First-principles data

crystal; symmetry; system; method; volume per atom [Å3/atom]; measured
TiWO₅; I4mm, tetragonal; -; DFT-PBEsol; 17.4; -
Ni₄SiGe₃; Pm, monoclinic; -; DFT-PBEsol; 12.8; -
cubic perovskite SrZrO₃; -; +1% biaxial strain parallel to (111); DFT-PBE; 14.6; unstrained SrZrO3 (Pnma): volume 13.79 Å³/atom (diffraction)
LiSbSe₂; I4₁/amd, tetragonal; -; DFT-r2SCAN; 22.9; -
C49 ZrSi₂; -; -; PET-MAD-S 1.6 (machine-learned potential); 16.7; volume 16.71 Å³/atom (diffraction)
SnGe₄Se₅; Cm, monoclinic; -; DFT (LDA); 22.5; -
CoPtGe₂; P2₁, monoclinic; -; DFT-PBEsol; 14.3; -
B₂NP; P6̄m2, hexagonal; -; rev-vdW-DF2; 12.2; -
Ti₃Nb₂C₂N₃; R3m, rhombohedral; -; DFT-PBE; 10.3; -
PbCdS₂; R3̄m, rhombohedral; -; AM05; 22.7; -
InGa₅P₆; Cm, monoclinic; -; GFN1-xTB (tight binding); 22.9; -
SnSiO₄; Cmmm, orthorhombic; -0.75% biaxial strain parallel to (010); DFT-PBEsol; 9.8; -
CaCuP; P6₃/mmc, hexagonal; -1.5% biaxial strain parallel to (0001); DFT-r2SCAN; 18.0; -
Li₄MgZnSiGeO₈; Pm, monoclinic; pressure: 3 GPa; DFT-PBEsol; 10.1; -
AlB4N3As2; Cm; at 2 GPa; r2SCAN+D3(BJ); 12.6; -
Cs₂ClBr; P4/mmm, tetragonal; -; PET-OMAD-S (machine-learned potential); 35.8; -